Computed values

Compound & Symmetry & System & Theory & Remark & Result & measured \\
\hline
ZnMgO$_2$ & P$\bar{4}$m2, No. 115 & -2.4% (110) biaxial strain & PBE+D3(BJ) & - & directionally averaged hole effective mass (harmonic mean) 0.787 m0; strain-induced change in total energy 4.895 meV/atom; average in-plane stress (tensile positive) -2.722 GPa & - \\
α-Bi2O3 & P21/c & +1.5% biaxial strain in the (010) plane & r2SCAN & - & directionally averaged hole effective mass (harmonic mean) 1.193 m0; strain-induced change in total energy 2.754 meV/atom; average in-plane stress (tensile positive) 1.927 GPa & - \\
RbCa4AsO3 & P-6m2 & on the lattice of KCa4AsO3 & r2SCAN & - & directionally averaged hole effective mass (harmonic mean) 2.276 m0 & - \\
VNbO$_5$ & Cm, No. 8 & strained +4.5% in shear between [010] and [100] & PBE+U & - & directionally averaged hole effective mass (harmonic mean) 2.078 m0; strain-induced change in total energy 2.035 meV/atom; tangential stress 1.060 GPa & - \\
Sc3InN4 & Pm-3m & -1.6% biaxial strain in the (001) plane & PBE & - & directionally averaged hole effective mass (harmonic mean) 0.537 m0; strain-induced change in total energy 7.798 meV/atom; average in-plane stress (tensile positive) -6.612 GPa & - \\
GeBi$_3$SbTe$_7$ & P3m1, No. 156 & +2.4% equibiaxial strain in (0001), other strain components zero & GLLB-SC & - & directionally averaged hole effective mass (harmonic mean) 0.302 m0 & - \\
TaNO & C2/m, No. 12 & - & RPBE & doubtful & directionally averaged hole effective mass (harmonic mean) 1.131 m0 & - \\
SnSi$_3$C$_4$ & Amm2, No. 38 & - & PBE & - & directionally averaged hole effective mass (harmonic mean) 0.460 m0 & - \\
ZrFe$_2$CaO$_6$ & R3, No. 146 & - & PBE & doubtful & directionally averaged hole effective mass (harmonic mean) 1.153 m0 & - \\
NaK$_3$Se$_2$O$_6$ & P$\bar{3}$, No. 147 & - & MS2 & - & directionally averaged hole effective mass (harmonic mean) 2.321 m0 & - \\
GeF$_4$ & I4/mmm, No. 139 & at 2 GPa & r2SCAN+D3(BJ) & - & directionally averaged hole effective mass (harmonic mean) 2.511 m0 & - \\
TaAlBa$_2$O$_6$ & P4/mmm, No. 123 & - & rSCAN & doubtful & directionally averaged hole effective mass (harmonic mean) 1.380 m0 & - \\
LaInSeTe & R3m & - & revTPSS & - & directionally averaged hole effective mass (harmonic mean) 0.231 m0 & - \\
CdSnO2 & P4mm & at 1 GPa & vdW-DF-C09 & doubtful: it relaxed to a cell whose proportions differ from the given one's by over 8% & directionally averaged hole effective mass (harmonic mean) 0.561 m0 & - \\
W$_3$MoSe$_8$ & - & freestanding sheet & PBEsol & - & directionally averaged hole effective mass (harmonic mean) 0.486 m0 & - \\
Cs$_4$ClBr$_3$ & Cmmm, No. 65 & - & PBE+D4 & doubtful & directionally averaged hole effective mass (harmonic mean) 1.536 m0 & - \\
MoSeS & P$\bar{6}$m2, No. 187 & +1.5% (0001) biaxial strain & LDA & - & directionally averaged hole effective mass (harmonic mean) 0.726 m0 & - \\
MnWO4 & P2/c & +1.5% biaxial strain in the (100) plane & PBEsol & - & directionally averaged hole effective mass (harmonic mean) 0.921 m0; maximum local spin moment 4.242 μB; strain-induced change in total energy 3.268 meV/atom; average in-plane stress (tensile positive) 3.256 GPa & MnWO4 (P2/c): ordered moment 4.6 μB (for Mn, at a low temperature, by neutron powder diffraction, on a polycrystal) \\
2H-SiC & P63mc & -1% uniaxial strain along [0001] & LDA & - & directionally averaged hole effective mass (harmonic mean) 0.631 m0; strain-induced change in total energy 1.810 meV/atom; applied uniaxial stress (σ > 0 for tension) -5.775 GPa & unstrained SiC (4H, P63mc): hole mass 1 m_e (300 K) \\
CuNaI$_2$ & R$\bar{3}$m, No. 166 & - & r2SCAN & - & directionally averaged hole effective mass (harmonic mean) 1.169 m0 & - \\
α-AlPO$_4$ & - & - & LDA & doubtful & directionally averaged hole effective mass (harmonic mean) 3.863 m0 & - \\
rhombohedral TiBaO$_3$ & - & +1.6% [0001] uniaxial strain & GLLB-SC & doubtful & directionally averaged hole effective mass (harmonic mean) 1.435 m0 & - \\
ZnSc2O4 & Fd-3m & - & PBE & - & directionally averaged hole effective mass (harmonic mean) 0.950 m0 & - \\
ScCsSeTe & Pmm2, No. 25 & - & PBEsol & doubtful & directionally averaged hole effective mass (harmonic mean) 0.772 m0 & - \\